DFT results

Task: estimate the PBEsol result for YLuAl₂O₆ [P3̄m1] (at 20 GPa).
Answer: average volume per atom 10.4 Å^3/atom

Q: What does PBE give for SrCoOS [Pmmm] (at 4 GPa)?
A: The average volume per atom is 17.4 Å^3/atom.

Q: What does GFN1-xTB (tight binding) give for Si7C6Ge [R3m]?
A: The average volume per atom is 13.0 Å^3/atom.

Q: What does PBEsol give for CsKGe₂Br₆ [Pm] (uniaxial strain ∥ [100]: -3%)?
A: The average volume per atom is 34.4 Å^3/atom.

Q: What does PBEsol give for ordered Sn₀.₂₅Ge₀.₃₇₅Si₀.₃₇₅ [P3m1] (at 8 GPa)?
A: The average volume per atom is 22.0 Å^3/atom.

Task: estimate the GFN1-xTB (tight binding) result for SiGe₂C [P4̄m2] (uniaxial strain ∥ [100]: +1.5%).
Answer: average volume per atom 18.1 Å^3/atom

Q: What does PBEsol give for zinc-blende CdS [F-43m] (-0.75% biaxial strain in the (111) plane)?
A: The average volume per atom is 24.6 Å^3/atom.
In experiments on unstrained CdS (F-43m), the volume is 24.81 Å³/atom (diffraction).

Q: What does PET-OMAD-S (machine-learned potential) give for hexagonal close-packed Tc?
A: The average volume per atom is 14.0 Å^3/atom.
As measured, Tc (P63/mmc) has a volume of 14.30 Å³/atom (diffraction).

Q: What does PBE give for B2 RuGa?
A: The average volume per atom is 13.9 Å^3/atom.
When it is measured, the volume is 13.64 Å³/atom (diffraction).

Q: What does PBE+U give for AgNiGaF₆ [P3̄1c]?
A: The average volume per atom is 12.7 Å^3/atom.

Task: estimate the PET-MAD-S 1.6 (machine-learned potential) result for LaHO2 [P21/m] (-3% biaxial strain in the (001) plane).
Answer: average volume per atom 12.9 Å^3/atom

Task: estimate the PBEsol result for SrTaP₂Cl [Ima2] (+2.4% biaxial strain parallel to (001)).
Answer: average volume per atom 23.1 Å^3/atom